r²SCAN predicts that PPd2 (space group Fm-3m) (lattice parameters set to Cu2P values) (remark: without LO-TO splitting) has an ω_max(Γ) of 360 cm-1. LDA gives ordered AlAs0.875Sb0.125 (space group P-4m2) an E_f of -0.41 eV per atom. HSE06 gives LuSbTeY (space group C2/m) a volume of 28.6 Å³/atom. r²SCAN gives β-tellurium trioxide ((10-10)-plane biaxial strain: +1.6%, cell clamped out of plane) an E_strained − E_unstrained of 6.377 meV per atom and a mean in-plane stress σ∥ (positive = tensile) of 5.351 GPa. HSE06 predicts that LaNaNbO6Sc (space group R3) (remark: doubtful: the cell and its end members may not have kept one structure) has a ΔE_mix vs. R3 NaLa2NbO6 and R3 NaSc2NbO6 of -12.84 meV per atom. GFN1-xTB (tight binding) predicts that zinc-blende boron phosphide (space group F-43m) (ε = -2.4% along [001], all other strain components zero) (remark: without LO-TO splitting) has an ω_max(Γ) of 805 cm-1. As measured, unstrained BP (zinc blende, F-43m) has a highest zone-centre phonon of 794 cm⁻¹ (300 K, Raman scattering). HSE06 predicts that NTi2Zr (space group Cmmm) has an E_f of -1.10 eV per atom. PBEsol gives ordered Sn0.5Ge0.5O2 (space group I-4m2) ((001) in-plane biaxial strain of +2%) a volume of 12.4 Å³/atom. LAK gives LiPd2Sn (space group Fm-3m) a volume of 16.8 Å³/atom. In the lab, LiPd2Sn (Fm-3m) shows a volume of 15.36 Å³/atom (diffraction). SevenNet-0 (machine-learned potential) predicts that dizirconium carbide (Zr2C) (space group P-31m) has an E_f of -0.61 eV per atom. LDA gives ordered Ba2Si0.5Ge0.5S2Se2 (space group Pm) (remark: doubtful: it includes the strain energy of another functional's geometry) an E_f of -1.55 eV per atom. PBEsol gives AlGa2LaMg (space group I-4m2) (remark: without LO-TO splitting) an ω_max(Γ) of 283 cm-1. SevenNet-0 (machine-learned potential) gives Cu2In2SO3 (space group Cm) a volume of 15.1 Å³/atom. LDA gives ordered Ga0.75Al0.25P0.5Sb0.5 (space group Cmm2) (remark: doubtful) a me* of 0.15 mₑ. HSE06 gives O6SbSr2Y (space group C2/m) (lattice parameters set to Sr2ScSbO6 values) a computed direct band gap of 6.522 eV. HSE06 gives Ag3Ni2Rh (space group P4/mmm) (lattice parameters set to RhNi2Zn3 values) (remark: doubtful; without LO-TO splitting) an ω_max(Γ) of 290 cm-1.